Calculated properties

TiCoNiSi6 [P3m1], neutral titanium-on-nickel antisite, 36-atom supercell; PBE; density of states N(E) averaged over approximately E_F ± 0.4 eV: 0.381 states/eV per atom
ordered Zn0.5Cd0.5Ge0.5Si0.5O3 [R3], gallium-for-cadmium substitution, substitution level 1/4; r2SCAN; length of lattice vector a: 4.943 Å; lattice constant c: 14.45 Å; mean distance between the dopant and its 6 nearest neighbours: 2.262 Å; relative variation of the volume per atom: -0.220 %
CdMnS2 [R3m], indium-for-manganese substitution, 25% In-doped; PBEsol; cell spin magnetic moment: 14.03 Bohr magnetons; maximum site-projected spin moment: 4.031 Bohr magnetons
BaPdF4 [I4/mcm], neutral barium-site vacancy, 24-atom supercell; PBE; mean outward NN displacement Δr around the defect: 0.213 Å; max. displacement of host atoms: 0.367 Å
Cs4H4Se3SO16 [P1]; SevenNet-0 (machine-learned potential); ΔH_f: -1.28 eV/atom
Bi2ZnS4 [I-42d]; PBE+D3; ΔH_f: -0.50 eV/atom
Hf2Zr2Si4Se3S [Cm], Ni substituting for Si, 1 in 16; LDA (remark: doubtful: it includes the strain energy of another functional's geometry); substitution energy: 1.47 eV
barium cerate [Pnma]; r2SCAN; calculated min. direct gap: 2.462 eV; vs experimental value: optical gap = 4.1 eV (at an unstated temperature, by optical absorption spectroscopy)
YScGa4N6 [Cm], Zn substituting for Ga (site 2 of 2), 8.33% Zn; PBEsol; cell spin magnetic moment: 0.987 Bohr magnetons; maximum site-projected spin moment: 0.110 Bohr magnetons
ordered W0.5Mo0.5B [I-4m2]; MACE-MPA-0 (machine-learned potential); atomic volume: 10.5 Å^3/atom
β-Ge3N4 [P63/m], neutral Ge vacancy, 28-atom cell, Ge-rich; PET-OMat-S (machine-learned potential); formation energy E_f: 8.87 eV
o-hafnia(100) [Pca2_1], film thickness 7.8 Å; HSE06@PBE (remark: doubtful: a label or description may not fit the structure that was computed); calculated min. direct gap: 5.924 eV; vs experimental value: bulk HfO2 (monoclinic, P21/c): smallest direct gap = 5.61 eV (powder, 300 K, diffuse reflectance)
HfPt2Se3S2Te [Cm]; r2SCAN+D3(BJ); density: 8.086 g cm⁻³; mean nearest-neighbour distance: 2.495 Å; length of lattice vector a: 18.55 Å; b-axis lattice constant: 3.692 Å; lattice constant c: 5.992 Å; conventional-cell β: 93.19 deg
delafossite InCuO2(10-10), film thickness 3.9 Å; MACE-MPA-0 (machine-learned potential); surface energy γ: 1.08 J m-2
strontium hexaboride(110) [Pm-3m], film thickness 14.8 Å; PBE+D3(BJ); calculated band gap E_g: 0.00 eV; vs experimental value: bulk SrB6 (cubic hexaboride, Pm-3m): band gap = 1.15 eV (single crystal, ARPES)
ordered PtS0.5Se0.5Te [P3m1]; PET-MAD-S 1.6 (machine-learned potential) (remark: doubtful: it includes the strain energy of another functional's geometry); ΔH_f: -0.36 eV/atom
CoPdNi [P3m1]; MACE-MPA-0 (machine-learned potential); atomic volume: 12.7 Å^3/atom
half-Heusler LiMgBi [F-43m], neutral bismuth-site vacancy, 24-atom cell, chemical potentials of the pure elements; WC (remark: doubtful: it includes the strain energy of another functional's geometry); formation energy E_f: 2.79 eV
ThOs2B2 [Fddd], zirconium-for-thorium substitution, substitution level 1/6; r2SCAN; length of lattice vector a: 6.617 Å; b-axis lattice constant: 9.010 Å; lattice constant c: 10.04 Å; mean distance between the dopant and its 10 nearest neighbours: 2.968 Å; relative variation of the volume per atom: -1.336 %
Nb2CSb MAX phase(11-20) [P6_3/mmc], film thickness 6.6 Å; PBEsol; workfunction: 4.07 eV
WMoTe4 [C2/m], sheet, 2 layers; rev-vdW-DF2; CBM depth below vacuum: 3.98 eV
ZrSnSe2Te2 [Pm], sheet, 2 layers; PBE; calculated band gap E_g: 0.00 eV
VCr2O6(001) [P4_2/mnm], film thickness 4.3 Å; rSCAN; CBM depth below vacuum: 4.97 eV
AuAg3 [Cmmm]; LDA (remark: doubtful); density of states N(E) averaged over approximately E_F ± 0.4 eV: 0.253 states/eV per atom
TaMoS2Se2 [P-6m2], iron-for-tantalum substitution, substitution level 1/4; r2SCAN+D3(BJ); substitution energy: 2.51 eV
Mg2PtSi(10-10) [P6_3/mmc], film thickness 3.7 Å; PBEsol; density of states N(E) averaged over approximately E_F ± 0.2 eV: 0.490 states/eV per atom
hexagonal Na3Sb [P63/mmc], Sn substituting for Sb, 1 in 6; PBEsol; cell spin magnetic moment: 0.998 Bohr magnetons; maximum site-projected spin moment: 0.209 Bohr magnetons
CdMnO2 [R-3m]; PBE (remark: not the ground state); length of lattice vector a: 3.264 Å; lattice constant c: 16.11 Å
ordered Ga0.5Al0.5P(11-20) [R3m], film thickness 3.9 Å; HSE06@PBE; E_vac − E_VBM: 6.28 eV
CuSnAs2(110) [I-42d], film thickness 8.2 Å; PBE; density of states N(E) averaged over approximately E_F ± 0.2 eV: 0.451 states/eV per atom
anti-NiAs-type niobium nitride(11-20), film thickness 10.4 Å; PBE; mean nearest-neighbour distance: 2.134 Å; film thickness t from the outermost nuclear positions: 8.913 Å; smallest interatomic separation: 2.026 Å
Ti2CoNiSi2 [Pmn2_1], neutral nickel-on-titanium antisite (site 2 of 2), 24-atom cell, chemical potentials of the pure elements; PBEsol (remark: doubtful: it includes the strain energy of another functional's geometry); formation energy E_f: 1.96 eV